When Nb5Ni in Cmmm (at 10 GPa) is calculated with vdW-DF3-opt1, the volume is 15.7 Å³/atom. Experimentally, Nb5Ni (Fd-3m) at ambient pressure has a volume of 16.44 Å³/atom (diffraction). When LaCuSi in No. 194 is calculated with TM, the computed band gap is 0.00 eV. We ran DFT-PBEsol on Ti₆Al₂O in No. 225 and found that its shear modulus (Hill average) is 64.05 GPa, its Young's modulus (Hill average) is 167.2 GPa, its elastic constant C11 is 183.3 GPa, its elastic constant C12 is 123.0 GPa, its elastic constant C44 is 105.5 GPa and its Poisson's ratio (Hill average) is 0.305. We ran DFT-PBEsol on spinel CdV₂O₄ (remark: not the ground state) and found that its largest spin moment on one atom is 1.605 μB. In experiments on CdV2O4 (I41/amd), the ordered moment is 1.19 μB (powder, for V). We ran DFT-r2SCAN on Zn₃Se₂Te in No. 21 and found that its electron effective mass is 0.12 m_e. When Pd₃Ge₂ in No. 164 is calculated with DFT-PBEsol, the formation energy is -0.37 eV/atom. We ran DFT-PBEsol on TaAuCo in No. 194 (remark: without LO-TO splitting) and found that its highest zone-center phonon is 220 cm-1. When Lu₂Ni₂Ga in No. 71 is calculated with DFT-HSE06, the computed band gap is 0.00 eV.